Calculated properties

Compound	Space group	Case	Functional	V/N [A^3/atom]	lab value
alpha-TiNBr	Pmmn	-3% uniaxial strain along [001]	MACE-MPA-0+D3(BJ) (machine-learned potential)	17.6	unstrained TiNBr (Pmmn): volume 18.26 Å³/atom (diffraction)